Calculated properties

PBEsol+D3(BJ) predicts that Li₃SbS₄ [P4̄3m] has a Poisson's ratio (Hill average) of 0.262, a longitudinal speed of sound in a polycrystal of 2.985 km/s, a transverse speed of sound in a polycrystal of 1.696 km/s and an elastic Debye temperature of 190.2 K. DFT (LDA) gives LaGe₃ [Pm3̄m] a Poisson's ratio (Hill average) of 0.259, a longitudinal speed of sound in a polycrystal of 4.518 km/s, a transverse speed of sound in a polycrystal of 2.575 km/s and an elastic Debye temperature of 310.6 K. DFT (r2SCAN) gives Mn₆FeCu [Pm3̄] (remark: doubtful) a Poisson's ratio (Hill average) of 0.340, a longitudinal speed of sound in a polycrystal of 6.966 km/s, a transverse speed of sound in a polycrystal of 3.428 km/s and an elastic Debye temperature of 523.3 K. optB88-vdW gives Cs2AgAsBr6 [Fm-3m] a Poisson's ratio (Hill average) of 0.308, a longitudinal speed of sound in a polycrystal of 3.093 km/s, a transverse speed of sound in a polycrystal of 1.630 km/s and an elastic Debye temperature of 168.0 K. r²SCAN+rVV10 predicts that rock-salt PbTe has a Poisson's ratio (Hill average) of 0.252, a longitudinal speed of sound in a polycrystal of 3.148 km/s, a transverse speed of sound in a polycrystal of 1.812 km/s and an elastic Debye temperature of 184.4 K. Measurements on PbTe (Fm-3m) find a Poisson's ratio of 0.27 (cubic, 293 K, polycrystal average from single-crystal data), a longitudinal speed of sound of 2807 m/s, a transverse speed of sound of 1610 m/s (rock-salt, ultrasonic) and a Debye temperature of 130 K (calorimetric). RPBE predicts that elpasolite Cs₂LiLaCl₆ has a Poisson's ratio (Hill average) of 0.307, a longitudinal speed of sound in a polycrystal of 3.100 km/s, a transverse speed of sound in a polycrystal of 1.634 km/s and an elastic Debye temperature of 168.7 K. DFT-PBE predicts that Ru3RhN [Pm-3m] has a Poisson's ratio (Hill average) of 0.290, a longitudinal speed of sound in a polycrystal of 6.524 km/s, a transverse speed of sound in a polycrystal of 3.545 km/s and an elastic Debye temperature of 503.3 K. DFT (r2SCAN) gives Ba₂OsInO₆ [Fm3̄m] (remark: not the ground state) a Poisson's ratio (Hill average) of 0.272, a longitudinal speed of sound in a polycrystal of 5.868 km/s, a transverse speed of sound in a polycrystal of 3.283 km/s and an elastic Debye temperature of 451.8 K. DFT (LDA) gives sulvanite Cu₃NbS₄ [P4̄3m] a Poisson's ratio (Hill average) of 0.252, a longitudinal speed of sound in a polycrystal of 4.541 km/s, a transverse speed of sound in a polycrystal of 2.617 km/s and an elastic Debye temperature of 323.2 K. WC gives cubic KCdF3 [Pm-3m] a Poisson's ratio (Hill average) of 0.341, a longitudinal speed of sound in a polycrystal of 4.723 km/s, a transverse speed of sound in a polycrystal of 2.321 km/s and an elastic Debye temperature of 301.7 K. DFT-PBE predicts that NaCl-type SnP has a Poisson's ratio (Hill average) of 0.253, a longitudinal speed of sound in a polycrystal of 4.821 km/s, a transverse speed of sound in a polycrystal of 2.773 km/s and an elastic Debye temperature of 325.4 K. DFT-PBEsol predicts that HfSiO4 [F-43m] has a Poisson's ratio (Hill average) of 0.408, a longitudinal speed of sound in a polycrystal of 6.592 km/s, a transverse speed of sound in a polycrystal of 2.597 km/s and an elastic Debye temperature of 307.6 K. PBE+SOC gives fcc Ag a Poisson's ratio (Hill average) of 0.365, a longitudinal speed of sound in a polycrystal of 3.566 km/s, a transverse speed of sound in a polycrystal of 1.646 km/s and an elastic Debye temperature of 210.7 K. As measured, it has a Poisson's ratio of 0.38 (bulk), a longitudinal speed of sound of 3700 m/s (298 K, approximate typical value), a transverse speed of sound of 1.6 km/s (isotropic) and a Debye temperature of 226 K. DFT-PBEsol gives perovskite CsCdF₃ a Poisson's ratio (Hill average) of 0.318, a longitudinal speed of sound in a polycrystal of 4.212 km/s, a transverse speed of sound in a polycrystal of 2.175 km/s and an elastic Debye temperature of 277.7 K. Measurements on it find a Poisson's ratio of 0.307 (perovskite (cubic), 298 K, Hill average from single-crystal constants, ultrasonic pulse), a longitudinal speed of sound of 4.226 km/s (perovskite (cubic), 298 K, Hill average from single-crystal constants, ultrasonic pulse) and a Debye temperature of 284.2 K (perovskite (cubic), 298 K, from elastic constants, from room-temperature elastic constants, Hill average). DFT-PBEsol gives Cd2C [Fm-3m] a Poisson's ratio (Hill average) of 0.333, a longitudinal speed of sound in a polycrystal of 4.302 km/s, a transverse speed of sound in a polycrystal of 2.153 km/s and an elastic Debye temperature of 284.2 K. DFT-PBE gives ScN [Fm3̄m] a Poisson's ratio (Hill average) of 0.192, a longitudinal speed of sound in a polycrystal of 9.764 km/s, a transverse speed of sound in a polycrystal of 6.031 km/s and an elastic Debye temperature of 877.4 K. Experiment gives it a Debye temperature of 721 K. r²SCAN+rVV10 gives c-Si a Poisson's ratio (Hill average) of 0.216, a Vickers hardness (empirical estimate) of 10.41 GPa, a longitudinal speed of sound in a polycrystal of 9.047 km/s, a transverse speed of sound in a polycrystal of 5.443 km/s and an elastic Debye temperature of 659.9 K. In experiments on Si (Fd-3m), the Poisson's ratio is 0.23 (substrate), the microindentation hardness is 1150 kgf/mm², the longitudinal speed of sound is 8433 m/s, or 8.433 km/s (diamond structure), the transverse speed of sound is 5420 m/s (average value) and the Debye temperature is 630 K (approximate value). DFT-PBEsol predicts that rock-salt LiCl [Fm3̄m] has a Poisson's ratio (Hill average) of 0.225, a longitudinal speed of sound in a polycrystal of 5.550 km/s, a transverse speed of sound in a polycrystal of 3.308 km/s and an elastic Debye temperature of 430.6 K. Experimentally, it has a Poisson's ratio of 0.245 (298 K), a longitudinal speed of sound of 5.256 km/s (rock salt, 295 K, Hill average of measured single-crystal constants, ultrasonic pulse), a transverse speed of sound of 3.06 km/s (at 298 K) and a Debye temperature of 422 K (calorimetric, limit T to 0 K). DFT-PBEsol gives C [Fd3̄m] a Poisson's ratio (Hill average) of 0.080, a Vickers hardness (empirical estimate) of 79.28 GPa, a longitudinal speed of sound in a polycrystal of 18.02 km/s, a transverse speed of sound in a polycrystal of 12.17 km/s and an elastic Debye temperature of 2223 K. When C (Fd-3m) is measured, the Poisson's ratio is 0.07 (diamond, indenter), the Vickers hardness is 96 GPa (diamond), the longitudinal speed of sound is 18000 m/s (diamond), the transverse speed of sound is 12.3 km/s (diamond, derived from measured elastic constants) and the Debye temperature is 1850 K (diamond). DFT-PBEsol predicts that Hf3N4 [I-43d] has a Poisson's ratio (Hill average) of 0.416. DFT (r2SCAN) predicts that diamond cubic Sn has a Poisson's ratio (Hill average) of 0.258, a Vickers hardness (empirical estimate) of 3.796 GPa, a longitudinal speed of sound in a polycrystal of 3.718 km/s, a transverse speed of sound in a polycrystal of 2.124 km/s and an elastic Debye temperature of 214.1 K. As measured, it has a Debye temperature of 210 K (gray). As measured, Sn (I41/amd) has a Poisson's ratio of 0.34 (298 K), a Knoop hardness of 6.8 kgf/mm² (10 g load, mechanically polished) and a transverse speed of sound of 1.67 km/s (293 K, isotropic solid). As measured, Sn (white, I41/amd) has a longitudinal speed of sound of 3.3 km/s (298 K). DFT-PBE predicts that CsPbCl₃ [Pm3̄m] (at the lattice parameters of CsHgCl₃) has a Poisson's ratio (Hill average) of 0.370. Measurements on unstrained CsPbCl3 (cubic perovskite, Pm-3m) find a Poisson's ratio of 0.373 (single crystal, 323 K, isotropic Hill average from single-crystal elastic constants, ultrasonic pulse). vdW-DF2 gives ordered Rb₀.₅K₀.₅CaF₃ [Fm3̄m] a Poisson's ratio (Hill average) of 0.274, a longitudinal speed of sound in a polycrystal of 5.518 km/s, a transverse speed of sound in a polycrystal of 3.079 km/s and an elastic Debye temperature of 386.3 K. DFT-PBE gives AlSb [F-43m] a Poisson's ratio (Hill average) of 0.257, a Vickers hardness (empirical estimate) of 4.342 GPa, a longitudinal speed of sound in a polycrystal of 4.638 km/s, a transverse speed of sound in a polycrystal of 2.654 km/s and an elastic Debye temperature of 281.8 K. As measured, AlSb (F-43m) has a Poisson's ratio of 0.33 (zincblende), a Knoop hardness of 4 GPa, a longitudinal speed of sound of 4.85 km/s (298 K), a transverse speed of sound of 2.84 km/s and a Debye temperature of 292 K (zincblende, 300 K).